MgTi3Pt4 in R-3m, No. 166 was studied in PBEsol, where its density of states N(E) averaged over approximately E_F ± 0.2 eV equals 0.862 states/eV per atom.
AlYMg2 in Fm-3m, No. 225 was studied in PBEsol, where its density of states N(E) averaged over approximately E_F ± 0.2 eV equals 0.433 states/eV per atom, its Fermi velocity averaged over the Fermi surface equals 5.720 10⁵ m/s, its G_Hill equals 21.85 GPa, its Young's modulus (Voigt–Reuss–Hill average) equals 57.33 GPa, its C11 equals 62.56 GPa and its C12 equals 44.95 GPa.
Within PET-OMat-S (machine-learned potential), Mg4BC in P3m1, No. 156 is found to have an atomic volume of 14.9 Å^3/atom.
Na4Y2ScInS8 in C2/m (+1% biaxial strain in the (100) plane) was studied in Hartree-Fock, where its onset of the high-absorption region (α ≥ 10/μm) equals 9.680 eV, its reflectance at 589 nm equals 8.152 %, its index of refraction at 589 nm equals 1.799, its extinction coefficient k at 589 nm equals 0.000, its index of refraction at 193 nm equals 1.962 and its extinction coefficient k at 193 nm equals 0.000.
Within r2SCAN+rVV10, TiSn3S7Te in P3m1, No. 156 (-1.2% uniaxial strain parallel to [11-20]) is found to have an atomic volume of 23.1 Å^3/atom.
Within HSE06, Cs2CuTe2 in C2/m, No. 12 is found to have a density of states N(E) averaged over approximately E_F ± 0.2 eV of 0.296 states/eV per atom.
C6H8Br2N2Ni in P2/c, No. 13 (same cell size and shape as C6H8Cl2N2Ni) was studied in M06-2X, where its theoretical VBM–CBM gap equals 7.14 eV.
Within LDA, In2B4P3Sb3 in P3m1, No. 156 (remark: doubtful: it includes the strain energy of another functional's geometry) is found to have a formation energy per atom of 0.15 eV/atom.
AuCu3Sn4 in C2/m, No. 12 ((100) plane strained biaxially by -0.8%) was studied in PBEsol, where its atomic volume equals 19.2 Å^3/atom.
Within r²SCAN, TaNb2Mo8 in C2/m, No. 12 (+2% biaxial strain in (001), no Poisson relaxation) (remark: doubtful) is found to have a ΔE vs. the undeformed cell of 21.13 meV atom⁻¹.
stibnite Sb2S3 in Pnma (-1.5% biaxial strain in the (100) plane) was studied in r2SCAN+D3(BJ), where its lattice parameter a equals 11.60 Å, its b-axis length equals 3.778 Å, its cell parameter along the c axis equals 10.98 Å, its ρ equals 4.689 g/cm^3, its mean nearest-neighbor separation equals 2.511 Å and its shortest S nearest-neighbour distance equals 2.474 Å. In experiments on Sb2S3 (Pnma), a = 11.311, b = 3.839, c = 11.223 Å (diffraction, on the paper's own axes). In experiments on unstrained Sb2S3 (black, Pnma), the density is 4.64 g/cm³ (298 K).
RuCuAl2 in P4/mmm was studied in r²SCAN, where its density of states N(E) averaged over approximately E_F ± 0.2 eV equals 0.280 states/eV per atom and its Fermi velocity averaged over the Fermi surface equals 6.967 10⁵ m/s.